Benchmark for SrHg (Pm-3m)

Lattice constant a. Calculations give 3.922 Å with GGA-PBEsol, 3.966 Å with r²SCAN and 4.017 Å with GGA-PBE. In the lab it is 3.955 Å (diffraction), 3.922 Å (cubic), 3.93 Å (CsCl type) and 3.946 Å (Guinier powder X-ray diffraction).

Volume. Calculations give 28.56 Å³/atom with DFT-LDA, 32.54 Å³/atom with SevenNet-l3i5 (machine-learned potential), 30.17 Å³/atom with GGA-PBEsol, 30.26 Å³/atom with RPBE, 29.98 Å³/atom with PET-OMAD-S (machine-learned potential), 30.68 Å³/atom with PBE+D3(BJ), 28.68 Å³/atom with PBEsol+D3(BJ), 32.3 Å³/atom with PET-OMat-S (machine-learned potential), 30.81 Å³/atom with r2SCAN+D3(BJ), 31.25 Å³/atom with r²SCAN, 30.46 Å³/atom with SCAN, 32.41 Å³/atom with GGA-PBE, 32.79 Å³/atom with MACE-MPA-0 (machine-learned potential) and 30.95 Å³/atom with PBE+D3. Measurements give 30.93 Å³/atom (diffraction) and 30.16 Å³/atom (diffraction).